[DFT-r2SCAN] monoclinic CaFe3O5 (space group C2/m, monoclinic): volume = 11.3 Å³ per atom; vs measured: CaFe3O5 (Cmcm): volume 10.62 Å³/atom (diffraction)
[DFT-r2SCAN] triclinic Nb2I2Br5Cl (space group P1, triclinic): magnetic moment = 0.00 μB per atom
[DFT-r2SCAN] tetragonal TlTi2F7 (space group I4/mmm, tetragonal): highest vibration at Γ, without the longitudinal shift = 757 cm⁻¹
[PBE force theorem, Monte Carlo] tetragonal Rb2NiMnCl6 (space group P4/mmm, tetragonal), transition: Néel: Néel temperature by the force theorem = 510 K
[r2SCAN+rVV10] hexagonal K3VCl5 (space group P63/mcm, hexagonal): theoretical least direct gap = 2.77 eV
[DFT-r2SCAN] V6ReSi (space group Pm-3): formation energy = -0.36 eV per atom
[DFT-r2SCAN] orthorhombic NaPd3Si2 (space group Imm2, orthorhombic): shear modulus = 51 GPa, Young's modulus = 134 GPa
[DFT-r2SCAN] hexagonal Fe2Co2RhIr3 (space group P-6m2, hexagonal): formation energy = -0.03 eV per atom
[DFT-HSE06] orthorhombic Au2InAlSe4 (space group I222, orthorhombic): theoretical least direct gap = 2.06 eV
[DFT-PBE] tetragonal Sr4PtBi2 (space group I-42d, tetragonal): density = 6.48 g/cm³, energy above competing phases = 54 meV/atom, cohesive energy = 3.26 eV/atom
[DFT-r2SCAN] orthorhombic GdPd2Au2 (space group Cmmm, orthorhombic): energy given off on taking up N2 = 1.56 eV per molecule, mass that the first step takes up as N2 = 1.0 %
[r2SCAN+rVV10] Bi2B2O3Te3 (space group P-1): bulk modulus = 34 GPa
[DFT-r2SCAN] tetragonal Re2Al(1 0 5) slab (space group I4/mmm, tetragonal): surface energy = 3.10 J/m²
[PBEsol+U+V (U and V by linear response)] NiAuF6 (space group R-3), element: Ni: largest moment of an atom by PBEsol+U+V = 1.70 μB
[DFT-PBE] cubic WCr (space group Pm-3m, cubic): density = 14.13 g/cm³, cohesive energy = 6.22 eV/atom, states at Fermi level = 0.61 per eV per atom
[DFT-PBE] Ta5Sb4 (space group I4/m): bulk modulus = 107 GPa